DFT results

Within DFT-PBE, zinc silicon nitride (No. 156) (biaxially strained by +1.2% in the (0001) plane) is found to have a cell volume per atom of 11 A^3/atom.
Within DFT (r2SCAN), a 2D form of HfZrS$_{4}$ (using the HfTiS$_{4}$ cell parameters) is found to have an IP of 6.5 eV.
Li$_{2}$TaNbS$_{6}$ (No. 83) was studied in DFT (LDA), where its density of electronic states g(E) within roughly 0.2 eV on either side of the Fermi level equals 0.206 states/eV per atom.
InAlN$_{2}$ (No. 33) was studied in PET-OMAD-S (machine-learned potential), where its cell volume per atom equals 13 A^3/atom.
Within PET-MAD-S 1.6 (machine-learned potential), CsTlClBr (No. 99) is found to have a ΔH$_{f}$ of -1.7 eV atom⁻¹.
Within PBE+D3, Cd$_{3}$SeTe$_{2}$ (No. 8) (Cm-ordered, unlike-pair fraction 39%) is found to have a ΔH$_{f}$ of -0.5 eV atom⁻¹.
Within DFT (r2SCAN), Zn$_{5}$S$_{3}$Te$_{2}$ (No. 160) is found to have a computed bandgap energy of 0.8 eV.
Cr$_{2}$AgTe$_{4}$ (No. 227) (biaxially strained by -0.5% in the (001) plane) was studied in PET-OMat-S (machine-learned potential), where its cell volume per atom equals 27 A^3/atom. Experimentally, unstrained Cr2AgTe4 (Fd-3m) has a volume of 26.25 Å³/atom (diffraction).